{"formula": "B2 Ga1", "sg": "P6/mmm, No. 191", "xc": "HSE06", "electronic density of states near the Fermi level (within about 0.2 eV) [states/eV per atom]": 0.129}
{"formula": "Rh2CuAl", "sg": "P4/mmm", "case": "on the lattice of Ni2CuAl", "xc": "r²SCAN+rVV10", "electronic density of states near the Fermi level (within about 0.2 eV) [states/eV per atom]": 0.923, "average electron speed at the Fermi level [10⁵ m/s]": 3.611, "directionally averaged bare plasma frequency [eV]": 6.237, "ωp (basal plane) [eV]": 6.217, "free-carrier plasma energy in the c direction [eV]": 6.278, "direction-averaged resistivity scaling figure of merit (ρ0λ) [10⁻¹⁶ Ω m²]": 5.966}
{"formula": "Cd2 Fe3 Si1", "sg": "R3̄m, No. 166", "case": "+2.4% biaxial strain in the (0001) plane", "xc": "HSE06", "electronic density of states near the Fermi level (within about 0.2 eV) [states/eV per atom]": 0.269, "spin polarization around the Fermi energy [%]": -42.70, "largest single-site spin moment (m_max) [μB]": 3.024, "mean in-plane normal stress in the tension-positive convention [GPa]": 4.941}
{"formula": "fluorite-type PtAl2", "sg": "Fm-3m", "xc": "mBEEF", "electronic density of states near the Fermi level (within about 0.2 eV) [states/eV per atom]": 0.377, "average electron speed at the Fermi level [10⁵ m/s]": 10.35}
{"formula": "Ag1 Au1 Cu1", "sg": "P3m1, No. 156", "xc": "HSE06", "electronic density of states near the Fermi level (within about 0.2 eV) [states/eV per atom]": 0.227}
{"formula": "RhSn2", "sg": "Fm-3m", "case": "+2% biaxial strain in the (001) plane", "xc": "N12", "electronic density of states near the Fermi level (within about 0.2 eV) [states/eV per atom]": 0.398, "average electron speed at the Fermi level [10⁵ m/s]": 8.054, "E_strained − E_unstrained [meV atom⁻¹]": 7.677, "mean in-plane normal stress in the tension-positive convention [GPa]": 3.068}
{"formula": "P2 Sc1 Ta1 Ti2", "sg": "I4mm, No. 107", "xc": "PBEsol", "electronic density of states near the Fermi level (within about 0.2 eV) [states/eV per atom]": 0.500, "Voigt–Reuss–Hill shear modulus [GPa]": 92.96, "Young's modulus E in the Hill approximation [GPa]": 234.9, "stiffness matrix element C11 [GPa]": 246.2, "stiffness matrix element C12 [GPa]": 137.4, "stiffness matrix element C13 [GPa]": 95.82}
{"formula": "Nb3 Rh1", "sg": "Pm3̄n, No. 223", "case": "-1% uniaxial strain along [110]", "xc": "PBEsol", "electronic density of states near the Fermi level (within about 0.2 eV) [states/eV per atom]": 0.791, "E_strained − E_unstrained [meV atom⁻¹]": 1.102, "tension-positive uniaxial stress [GPa]": -2.138}
{"formula": "S3 Se3 Sn2 V1", "sg": "R3, No. 146", "xc": "optB86b-vdW", "electronic density of states near the Fermi level (within about 0.2 eV) [states/eV per atom]": 0.306}
{"formula": "Ge4 Si1 Sn3", "sg": "Cm, No. 8", "case": "at 1.5 GPa", "xc": "r2SCAN", "electronic density of states near the Fermi level (within about 0.2 eV) [states/eV per atom]": 0.065}
{"formula": "Fe1 Hf3 Rh2", "sg": "P4/mmm, No. 123", "xc": "OFR2", "electronic density of states near the Fermi level (within about 0.2 eV) [states/eV per atom]": 0.705, "spin polarization around the Fermi energy [%]": 21.24, "largest single-site spin moment (m_max) [μB]": 1.191}
{"formula": "O1 Sn2 Ti6", "sg": "Fm3̄m, No. 225", "xc": "HSE06", "electronic density of states near the Fermi level (within about 0.2 eV) [states/eV per atom]": 1.041}
{"formula": "Al1 Mg3 Zr4", "sg": "P4/mmm, No. 123", "xc": "r2SCAN", "electronic density of states near the Fermi level (within about 0.2 eV) [states/eV per atom]": 0.661}
{"formula": "Ag3 Bi1 S4", "sg": "I4̄2m, No. 121", "xc": "r2SCAN", "electronic density of states near the Fermi level (within about 0.2 eV) [states/eV per atom]": 0.415}
{"formula": "titanium disilicide", "sg": "Cmcm, No. 63", "case": "on the lattice of ZrSi2", "measured": "unstrained TiSi2 (Fddd): plasma energy = 4.2 eV (Drude fit to optical constants)", "xc": "PBEsol", "electronic density of states near the Fermi level (within about 0.2 eV) [states/eV per atom]": 0.329, "directionally averaged bare plasma frequency [eV]": 2.853, "direction-averaged resistivity scaling figure of merit (ρ0λ) [10⁻¹⁶ Ω m²]": 25.78}
{"formula": "Ge3 La2 Rh4 Zn1", "sg": "P4̄m2, No. 115", "xc": "AM05", "electronic density of states near the Fermi level (within about 0.2 eV) [states/eV per atom]": 0.689}
{"formula": "TaRuCo", "sg": "P63/mmc", "case": "+3% uniaxial strain along [0001], other dimensions held", "xc": "LDA", "electronic density of states near the Fermi level (within about 0.2 eV) [states/eV per atom]": 0.676, "E_strained − E_unstrained [meV atom⁻¹]": 17.05, "tension-positive uniaxial stress [GPa]": 13.41}
{"formula": "CoTe2", "sg": "P-3m1", "xc": "r2SCAN", "electronic density of states near the Fermi level (within about 0.2 eV) [states/eV per atom]": 0.463, "directionally averaged bare plasma frequency [eV]": 4.461, "ωp (basal plane) [eV]": 4.958, "free-carrier plasma energy in the c direction [eV]": 3.249, "direction-averaged resistivity scaling figure of merit (ρ0λ) [10⁻¹⁶ Ω m²]": 15.68, "resistivity–mean free path product in the basal plane [10⁻¹⁶ Ω m²]": 12.59}
{"formula": "rock-salt zirconium monoxide", "sg": "Fm3̄m, No. 225", "xc": "r2SCAN", "electronic density of states near the Fermi level (within about 0.2 eV) [states/eV per atom]": 0.456, "average electron speed at the Fermi level [10⁵ m/s]": 7.686}
{"formula": "Cu1 Hf1 Ir2", "sg": "I4/mmm, No. 139", "xc": "LDA", "electronic density of states near the Fermi level (within about 0.2 eV) [states/eV per atom]": 0.709, "average electron speed at the Fermi level [10⁵ m/s]": 4.099}
{"formula": "Sn3S2Se2Te2", "sg": "P3m1", "case": "on the lattice of Pt3S2Se2Te2", "xc": "HISS", "electronic density of states near the Fermi level (within about 0.2 eV) [states/eV per atom]": 0.105}
{"formula": "Ge1 Sc2 Si1", "sg": "Amm2, No. 38", "case": "+1.12% shear strain between [010] and [001]", "xc": "HSE06", "electronic density of states near the Fermi level (within about 0.2 eV) [states/eV per atom]": 0.390, "average electron speed at the Fermi level [10⁵ m/s]": 5.744, "E_strained − E_unstrained [meV atom⁻¹]": 0.413, "shear component of the stress tensor [GPa]": 0.649}
{"formula": "Nb2Ru", "sg": "P4/mmm", "xc": "HSE06", "electronic density of states near the Fermi level (within about 0.2 eV) [states/eV per atom]": 0.458}
{"formula": "hcp lead", "sg": "P6₃/mmc, No. 194", "xc": "PBEsol+D3", "electronic density of states near the Fermi level (within about 0.2 eV) [states/eV per atom]": 0.518, "average electron speed at the Fermi level [10⁵ m/s]": 12.33}
{"formula": "Ti4ZnInO2", "sg": "P-6m2", "xc": "rVV10+U", "electronic density of states near the Fermi level (within about 0.2 eV) [states/eV per atom]": 0.812}
{"formula": "B2 In1 S1 Zr4", "sg": "P6̄m2, No. 187", "xc": "LDA", "electronic density of states near the Fermi level (within about 0.2 eV) [states/eV per atom]": 0.498}
{"formula": "Ca1 Pt3 Si1", "sg": "I4mm, No. 107", "xc": "r2SCAN", "electronic density of states near the Fermi level (within about 0.2 eV) [states/eV per atom]": 0.232, "directionally averaged bare plasma frequency [eV]": 3.228, "ωp (basal plane) [eV]": 3.176, "free-carrier plasma energy in the c direction [eV]": 3.328, "direction-averaged resistivity scaling figure of merit (ρ0λ) [10⁻¹⁶ Ω m²]": 30.95, "resistivity–mean free path product in the basal plane [10⁻¹⁶ Ω m²]": 29.81}
{"formula": "Pt2Ge", "sg": "I4/mmm", "case": "on the lattice of Pt2Si", "xc": "r2SCAN", "electronic density of states near the Fermi level (within about 0.2 eV) [states/eV per atom]": 0.238, "average electron speed at the Fermi level [10⁵ m/s]": 11.01, "directionally averaged bare plasma frequency [eV]": 7.313, "ωp (basal plane) [eV]": 6.027, "free-carrier plasma energy in the c direction [eV]": 9.369, "direction-averaged resistivity scaling figure of merit (ρ0λ) [10⁻¹⁶ Ω m²]": 11.02}
{"formula": "Ag2 Au3 In1", "sg": "P6̄m2, No. 187", "xc": "optB88-vdW", "electronic density of states near the Fermi level (within about 0.2 eV) [states/eV per atom]": 0.282}
{"formula": "Ca1 Cu2 Sn1", "sg": "R3̄m, No. 166", "xc": "PBEsol", "electronic density of states near the Fermi level (within about 0.2 eV) [states/eV per atom]": 0.261, "Voigt–Reuss–Hill shear modulus [GPa]": 29.02, "Young's modulus E in the Hill approximation [GPa]": 74.01, "stiffness matrix element C11 [GPa]": 148.8, "stiffness matrix element C12 [GPa]": 68.72, "stiffness matrix element C13 [GPa]": 23.07}
{"formula": "C2 Ga2 Mo3 Zr1", "sg": "P3m1, No. 156", "xc": "r2SCAN", "electronic density of states near the Fermi level (within about 0.2 eV) [states/eV per atom]": 0.427}
{"formula": "Ge1 Ta1 V1", "sg": "P6̄2m, No. 189", "xc": "r²SCAN+rVV10", "electronic density of states near the Fermi level (within about 0.2 eV) [states/eV per atom]": 0.244, "spin polarization around the Fermi energy [%]": -23.72, "largest single-site spin moment (m_max) [μB]": 1.336, "total energy with respect to the P4/nmm structure [meV atom⁻¹]": 1.07}